Computed values

compound & symmetry & case & method & average volume per atom [A^3/atom] & experiment \\
\hline
CoPt3Ni4 & Imm2 & - & EAM (force field) & 12.1 & - \\
InPd2Zr & P4/mmm & - & vdW-DF-cx & 18.2 & - \\
skippenite (Bi2Se2Te) & R-3m & uniaxial [0001] strain of +1.2% & r2SCAN+D3(BJ) & 31.1 & unstrained Bi2Se2Te (R-3m): volume 29.43 Å³/atom (diffraction) \\
Mg2S2Te3Zn3 & R3m & uniaxial [1-100] strain of -2% & DFT-HSE06 & 26.4 & - \\
GeO8Si3 & Immm & - & DFT-PBEsol & 8.2 & - \\
AuAlTi2O6 & P4/mmm & at 9 GPa & DFT-r2SCAN & 10.5 & - \\
NbS12Y6 & R-3 & - & DFT-r2SCAN & 23.4 & - \\
BaPdSr3 & I4mm & - & OFR2 & 46.2 & - \\